Simulation summary

When intermetallic TiFeAl₂ (I4/mmm) is calculated with r²SCAN, the bulk modulus is 119 GPa.
We ran r²SCAN on an intermetallic Fe₆CoPt₂(105) slab (I4/mmm) and found that its work function is 4.4 eV.
We ran r2SCAN+rVV10 on the barium tungsten carbide BaWC₂ (P1) and found that its formation energy is 0.0 eV/atom.
We ran AFQMC on cohesion (against r2SCAN+rVV10) on the magnesium aluminum selenide MgAl₂Se₄ (Cmmm) and found that its correction by AFQMC to the cohesive energy is -0.08 eV per atom.
We ran a learned potential, Reuss's bound at 300 K, on a structure that the potential relaxed and DFT didn't on BiFO (P4/nmm) and found that its Reuss bulk modulus at 300 K by a learned potential is 118.4 GPa.
When the (211) surface of Co3Si5 (I4/m) is calculated with r²SCAN, the surface energy is 1.6 J/m2.
When CoInO₅Te (P2₁/c) is calculated with r2SCAN+U+rVV10, the density is 5.91 g/cm³ and the energy above competing phases is 131 meV/atom.
When an intermetallic ScPdBe₂(331) slab (Fm3̄m) is calculated with r²SCAN, the surface energy is 1.9 J/m2.
We ran r²SCAN on the yttrium nickel rhodium boride Y₂NiRh₄B₄ (Fmmm) and found that its shear modulus is 99 GPa and its Young's modulus is 251 GPa.
When the copper niobium oxide Cu₅NbO₄ (P1) is calculated with r²SCAN, the volume is 13 Å³/atom.
When the indium tantalum oxide In₂TaO₅ (P1̄) is calculated with r²SCAN, the density is 7.58 g/cm³, the energy above competing phases is 41 meV/atom and the cohesive energy is 5.69 eV/atom.
When the copper aluminum oxide CuAl₃O₅ (P2₁/m) is calculated with r²SCAN, the density is 4.38 g/cm³, the energy above competing phases is 28 meV/atom and the cohesive energy is 6.03 eV/atom.
We ran r²SCAN on LiNbO3-type MgO₃Si and found that its shear modulus is 155 GPa and its Young's modulus is 384 GPa. When MgO3Si (perovskite, Pnma) is measured, the shear modulus is 184 GPa (isotropic aggregate value). When MgO3Si (phase not stated) is measured, the Young's modulus is 90 GPa (ceramic).
We ran r²SCAN on intermetallic TiIn₂Sn (P6̄2m) (without spin polarization) and found that its density is 7.35 g/cm³, its cohesive energy is 3.35 eV/atom and its states at Fermi level is 0.522 per eV per atom.
When the calcium yttrium cobalt nitride CaYCo₂N₂ (P4̄m2) is calculated with r²SCAN, the net magnetic moment is 0.5 μB/atom.
When Zr4V3CrAs4 (Pmmm) is calculated with r²SCAN, the bulk modulus is 139 GPa.
We ran r2SCAN+rVV10 on a (101̄1)-oriented surface of potassium niobium selenide KNbSe₂ (R3m) (remark: may be polar) and found that its surface energy is 0.8 J/m2.
When Cu2ZrGeO6 (P1) is calculated with r²SCAN, the density is 5.86 g/cm³, the energy above competing phases is 164 meV/atom and the cohesive energy is 5.27 eV/atom.
When AgO₃Sb (Pn3̄) is calculated with r²SCAN, the volume is 14 Å³/atom. Measurements on AgO3Sb (Fd-3m) find a volume of 13.44 Å³/atom (298 K, diffraction).
When intermetallic Sc₂W (P4/nmm) is calculated with r²SCAN, the formation energy is 0.1 eV/atom.
When the silver mercury chloride AgHgCl₄ (P2₁/c) is calculated with r2SCAN+rVV10, the formation energy is -0.7 eV/atom.
When LiCr5As6 (Pnnm) is calculated with r²SCAN, the density is 5.96 g/cm³, the energy above competing phases is 22 meV/atom, the cohesive energy is 3.43 eV/atom and the states at Fermi level is 0.36 per eV per atom.
When CaAl2TaS6 (P-1) is calculated with r²SCAN, the net magnetic moment is 0.0 μB/atom.
When ZrNb3Mn4Si4 (Pm) is calculated with r²SCAN, the density is 6.61 g/cm³, the energy above competing phases is 17 meV/atom, the cohesive energy is 5.35 eV/atom and the states at Fermi level is 0.35 per eV per atom.